When Sn (diamond cubic (alpha-Sn), Fd-3m) is measured, the highest zone-centre phonon is 198 cm⁻¹ (film, 300 K, Raman spectroscopy). Within PBEsol, alpha-Sn (space group Fd-3m, cubic) (+2% [111] uniaxial strain) (remark: without LO-TO splitting) is found to have a highest optical phonon frequency at Γ of 181 cm-1.
Within PBEsol, GaB2N2P (space group P3m1, trigonal) is found to have an electron effective mass of 0.40 m₀.
Within BLYP, AgAl (space group P3m1, trigonal) (keeping the AgIn lattice) is found to have a calculated band-gap energy of 0.0 eV.
rhombohedral LaAlO3 (space group R-3c, rhombohedral) was studied in PBEsol (remark: without LO-TO splitting), where its highest optical phonon frequency at Γ equals 754 cm-1.
GaBNP (space group P3m1) (+3% biaxial strain in the (0001) plane, other dimensions held) was studied in PBEsol, where its E_strained − E_unstrained equals 25.87 meV per atom and its ⟨σ_∥⟩ (tension positive) equals 11.23 GPa.
In the lab, BN (hexagonal (layered), P63/mmc) shows a smallest direct gap of 6.42 eV (film, 300 K, photocurrent excitation spectroscopy). BN (space group F-43m) (at 6 GPa) was studied in HSE06@PBE, where its calculated lowest direct bandgap equals 10.70 eV.
Within r2SCAN, YLi2B2C (space group I4/mmm, tetragonal) is found to have a calculated band-gap energy of 0.0 eV.
TaNbGe2 (space group P-6m2) was studied in rSCAN, where its density of states within about 0.2 eV of the Fermi energy equals 0.859 states/eV per atom and its mean magnitude of the group velocity on the Fermi surface equals 3.857 10⁵ m/s.
TaNbC (space group P3m1, trigonal) was studied in PET-OMat-S (machine-learned potential), where its lowest zone-centre optic mode frequency (negative when imaginary) equals 140.0 cm-1.
TaNbC2 (space group P-3m1) was studied in LDA, where its density of states within about 0.2 eV of the Fermi energy equals 0.444 states/eV per atom, its mean magnitude of the group velocity on the Fermi surface equals 4.375 10⁵ m/s, its Hill shear modulus equals 173.2 GPa, its aggregate Young's modulus Y (VRH) equals 439.4 GPa, its stiffness matrix element C11 equals 534.9 GPa and its stiffness matrix element C12 equals 149.1 GPa.
W2NbCN2 (space group P3m1, trigonal) was studied in PBEsol, where its volume equals 10 Å³ per atom.
When unstrained Cu (Fm-3m) is measured, the resistivity is 1.673 μΩ cm (bulk), the resistivity is 1.72 μΩ cm (OFHC copper) and the electron–phonon coupling constant is 0.13 (average over Fermi surface). Cu (space group Fm-3m) (+1.5% biaxial strain in the (001) plane) was studied in PBEsol, where its phonon-limited basal-plane resistivity at 300 K equals 1.703 micro-ohm cm, its c-axis ρ_e-ph at 300 K equals 1.722 micro-ohm cm, its total EPC strength λ equals 0.121 and its electron MFP at 300 K equals 39.58 nm.
Experimentally, NaH (Fm-3m) has a bulk modulus of 19.4 GPa (powder, high-pressure X-ray diffraction). rock-salt NaH was studied in PBE, where its K_0 equals 23 GPa.
Within PBEsol, PtSb (space group P6_3/mmc, hexagonal) (keeping the NiSb lattice) is found to have a K_0 of 358 GPa.
WNbC2 (space group Pmm2) (on the lattice of WVC2) was studied in PW91, where its density of states within about 0.2 eV of the Fermi energy equals 0.522 states/eV per atom and its mean magnitude of the group velocity on the Fermi surface equals 4.181 10⁵ m/s.
In the lab, HgS (P3121) shows a formation enthalpy of -58.2 kJ/mol (298 K, red form). Within LAK, HgS (space group P6_3/mmc, hexagonal) (remark: doubtful: it includes the strain energy of another functional's geometry) is found to have an E_form of 0.3 eV per atom.